crystal	space group	case	functional	remark	result	expt.
fluorite CdF2	Fm-3m	-	revTPSS	-	frequency of the q = 0 transverse optical mode 216 cm-1	zone-centre TO phonon = 202 cm⁻¹ (fluorite, single crystal, 295 K)
cubic Laves phase YAl2	-	-	DFT-PBEsol	-	polycrystalline shear modulus G 64.9 GPa; isotropic Young's modulus 155 GPa; polycrystalline Poisson's ratio ν 0.195; elastic stiffness constant C11 182 GPa; elastic stiffness constant C12 35.8 GPa; elastic stiffness constant C13 35.8 GPa	C11 = 171 GPa
hauerite (MnS2)	Pa-3	-	RPBE	-	a-axis length 6.119 Å	a = 6.108 Å (C2 (pyrite type), diffraction)
1T-VSe2	-	-	rVV10	-	a-axis length 3.419 Å; unit cell dimension c 6.195 Å	a = 3.355, c = 6.134 Å (CdI2 type)
Ba3 Ho2 P4 S16	Pbcn	-	vdW-DF2	-	volume per atom 27 A^3/atom	volume = 24.58 Å³/atom (293 K, diffraction)
Cl3 V1	R-3	-	DFT-r2SCAN	-	spin magnetic moment of V 1.73 μB	-
Ge1 S3 Sn1	P21/c	-	optB88-vdW	-	volume per atom 25 A^3/atom	volume = 24.47 Å³/atom (diffraction)
Mn1 P1 S3	C2/m	-	vdW-DF3-opt2	-	spin magnetic moment of Mn 4.11 μB	ordered moment = 4.43 μB (monoclinic layered, antiferromagnetic, for Mn, neutron powder diffraction)
orthorhombic SiP	Cmc21	on the r2SCAN+rVV10 structure	QSGW	-	calculated bandgap 2.3 eV	band gap = 1.71 eV
marcasite-type RuAs2	-	-	revPBE+D3	-	volume per atom 16 A^3/atom	volume = 16.61 Å³/atom (diffraction)
geikielite (MgTiO3)	R-3	-	DFT-r2SCAN	the highest of several in any direction	wavenumber of the LO mode at the zone centre 813 cm-1	-
Ba1 In2 O4	P21/c	-	HSEsol	-	calculated bandgap 2.8 eV	band gap = 2.8 eV (monoclinic, powder, diffuse reflectance)
antifluorite Rb2O	Fm-3m	-	DFT-PBE	-	a-axis length 6.867 Å	a = 6.74 Å (fluorite, X-ray diffraction)
CaZn2	Imma	-	r²SCAN0	-	elastic stiffness constant C33 72.3 GPa; elastic stiffness constant C44 21.4 GPa; elastic stiffness constant C66 20.4 GPa	-
ZrTe3O8	Ia-3	-	RPBE	-	calculated bandgap 3.7 eV	-
spinel ZnCo2O4	-	-	r²SCAN+U	without LO-TO splitting	maximum zone-center phonon frequency (no LO-TO splitting) 730 cm-1	ZnCo2O4 (Fd-3m): highest zone-centre phonon = 717.8 cm⁻¹ (film, resonance Raman)
ThCr2Si2-type BaPd2As2	-	-	DFT-PBE	-	longitudinal velocity of sound 3.77 km s⁻¹; transverse sound velocity vt 2.06 km s⁻¹; Debye characteristic temperature 243 K	BaPd2As2 (ThCr2Si2-type tetragonal, I4/mmm): Debye temperature = 144 K (single crystal, calorimetric, specific heat)
Cr1 O6 Sc3	R-3	-	r²SCAN+D4	with HSE06's ε∞	highest zone-centre mode frequency (LO/TO splitting included) 762 cm-1	-
Mn3Si	Fm-3m	-	r²SCAN+D3	-	net spin moment 0.2 μB per atom	-
LuCo3	R-3m	-	HSE06+D3	-	net spin moment 1.1 μB per atom	-
B2 TmCd	-	-	r²SCAN+D4	-	a-axis length 3.657 Å	a = 3.663 Å (CsCl type, 298 K)
K2Mg(CO3)2	R-3m	-	RPBE	-	polycrystalline shear modulus G 22.0 GPa; isotropic Young's modulus 54.5 GPa; polycrystalline Poisson's ratio ν 0.241; elastic stiffness constant C11 118 GPa; elastic stiffness constant C12 41.7 GPa; elastic stiffness constant C13 10.2 GPa	-
antifluorite Li2S	Fm-3m	-	DFT-r2SCAN	-	cohesion energy 3.54 eV/atom	cohesive energy = 3.59 eV per atom (heats of formation)
L12 LuPd3	-	-	HSE06+D3	-	volume per atom 16 A^3/atom	volume = 16.35 Å³/atom (diffraction)